We ran MACE-MPA-0 (machine-learned potential) on Fe3NiB4 (space group Cm) (-0.5% uniaxial strain along [100]) and found that its strain energy is 0.131 meV per atom and its uniaxial stress σ (positive in tension) is -1.067 GPa.
When Ag6InSn (space group P4/mmm) is calculated with DFT-LDA, the average volume per atom is 17.4 Å³/atom.
When TiMoS₃Se (space group P3m1, no. 156) is calculated with DFT-LDA (remark: doubtful), the electronic density of states near the Fermi level (within about 0.2 eV) is 0.267 states/eV per atom.
We ran PW91 on Zn₃InGaO₆ (space group R3m, no. 160) (under uniaxial strain of +3% in the [0001] direction) and found that its reciprocal of the direction-averaged inverse hole effective mass is 0.891 mₑ.
We ran PET-OMat-S (machine-learned potential) on Au₂PdIn (space group Pmmm, no. 47) and found that its E_f is -0.29 eV/atom.
We ran MACE-MPA-0 (machine-learned potential) on GaAlP₂ (space group P-4m2, no. 115) and found that its average volume per atom is 20.8 Å³/atom.
We ran WC on HfCd (space group P4/nmm, no. 129) and found that its electronic density of states near the Fermi level (within about 0.2 eV) is 0.572 states/eV per atom and its mean magnitude of the group velocity on the Fermi surface is 4.505 10⁵ m/s.
When InGaAl₂N₄ (space group P3m1, no. 156) is calculated with HSE06@PBE, the calculated lowest direct bandgap is 2.066 eV.
When KGaCl₂Br₂ (space group C2/m, no. 12) is calculated with rev-vdW-DF2, the K-site bond length averaged over the 10 nearest neighbours is 3.456 Å.
We ran DFT (PBEsol) on LuGaO₃ (space group P6₃cm, no. 185) and found that its E_f is -2.80 eV/atom.
We ran GFN1-xTB (tight binding) on WTiS₃Se (space group P3m1, no. 156) and found that its lowest q = 0 optical phonon frequency ν_opt (minus sign if imaginary) is 18.04 cm-1.
We ran GFN1-xTB (tight binding) on CuPt-ordered Ga₂PAs (+0.75% equibiaxial strain in (11-20)) and found that its strain energy is 1.001 meV per atom and its mean biaxial stress (tension positive) is 0.930 GPa.
We ran DFT (PBEsol) on V4WCN4 (space group P3m1) (remark: doubtful) and found that its E_f is -0.96 eV/atom.
We ran DFT-LDA on H₂TaNbO₆ (space group R3, no. 146) and found that its reciprocal of the direction-averaged inverse hole effective mass is 1.040 mₑ.
We ran r2SCAN meta-GGA on aluminum(III) oxide (Al₂O₃) (space group R3m, no. 160) and found that its CBM effective mass is 0.38 mₑ.
We ran PBE+U on VP₂O₇ (space group P2₁, no. 4) (+2.4% equibiaxial strain in (100)) and found that its largest atomic spin magnetic moment is 1.034 μ_B.
When KLiTa2O6 (space group R32) is calculated with DFT (PBE), the reciprocal of the direction-averaged inverse hole effective mass is 2.173 mₑ.
When Ge₃SiO₈ (space group P2, no. 3) ((001)-plane biaxial strain: +1%, cell clamped out of plane) is calculated with r2SCAN meta-GGA, the CBM effective mass is 0.28 mₑ.
When α-trilithium nitride is calculated with AM05 (remark: without LO-TO splitting), the highest-frequency Γ mode without LO–TO splitting is 687 cm-1.
When HfPdSe₄ (space group P2/m, no. 10) is calculated with rev-vdW-DF2, the mass density is 7.329 g/cm^3, the mean NN distance is 2.588 Å, the cell parameter a is 5.886 Å, the b lattice parameter is 3.753 Å, the length of lattice vector c is 6.165 Å and the ∠(a, c) of the conventional cell is 91.68 degrees.
We ran DFT (PBEsol) on AsNbO₄ (space group Cmmm, no. 65) and found that its bulk modulus B is 165 GPa.
We ran PBE+D3(BJ) on MgZnO₂ (space group P3m1, no. 156) (under uniaxial strain of -2% in the [0001] direction) and found that its strain energy is 1.654 meV per atom and its uniaxial stress σ (positive in tension) is -1.893 GPa.
We ran r2SCAN meta-GGA on tetragonal CsO2 (space group I4/mmm) and found that its cell parameter a is 4.371 Å, its length of lattice vector c is 7.251 Å, its mass density is 3.954 g/cm^3 and its mean NN distance is 1.879 Å. In experiments on it, a = 4.477, c = 7.35 Å (293 K, diffraction) and the density is 3.77 g/cm³ (C11a).
When TaNbCo₆ (space group P4/mmm, no. 123) (pressurized to 16 GPa) is calculated with DFT (PBE), the volumetric change is -5.627 %.
We ran RPBE on TaWMo₂P₄ (space group Pmm2, no. 25) (-0.8% equibiaxial strain in (001)) and found that its electronic density of states near the Fermi level (within about 0.2 eV) is 0.384 states/eV per atom, its strain energy is 2.595 meV per atom and its mean biaxial stress (tension positive) is -3.470 GPa.
When PbRuO₃ (space group I4/mcm, no. 140) is calculated with DFT (PBEsol), the mass density is 9.808 g/cm^3, the mean NN distance is 2.094 Å, the cell parameter a is 5.506 Å, the length of lattice vector c is 7.958 Å and the Pb-site bond length averaged over the 12 nearest neighbours is 2.784 Å.
We ran DFT (PBEsol) on Sr₂FeO₃Cl (space group P4/nmm, no. 129) (under uniaxial strain of +1.5% in the [110] direction) (remark: doubtful) and found that its electronic density of states near the Fermi level (within about 0.4 eV) is 0.272 states/eV per atom and its near-EF spin polarization is -55.90 %.
When SrCaTi₂O₆ (space group P4/mmm, no. 123) is calculated with DFT (PBEsol), the GH is 112.6 GPa, the Hill-averaged Young's modulus is 281.5 GPa, the elastic constant C11 is 356.0 GPa, the elastic constant C12 is 105.7 GPa and the elastic constant C13 is 102.4 GPa.
We ran DFT (PBEsol) on PdAg₃Sn₄ (space group P2/m, no. 10) and found that its Pd-site bond length averaged over the 8 nearest neighbours is 2.747 Å.
When C54 titanium disilicide (space group Fddd, no. 70) (under uniaxial strain of -1.2% in the [010] direction) is calculated with DFT (PBE), the longest Si bond length in the first coordination shell is 2.793 Å and the mean ε_trans is 0.081 %.
When γ-gallium monoselenide ((0001)-plane biaxial strain: +2.4%, cell clamped out of plane) is calculated with r2SCAN+D3(BJ), the mean NN distance is 2.462 Å, the distance from gallium to the closest atom in its first coordination shell is 2.438 Å and the longest Ga bond length in the first coordination shell is 2.485 Å.
We ran r2SCAN meta-GGA on Sr2CoF6 (space group Cmce) and found that its largest atomic spin magnetic moment is 2.730 μ_B.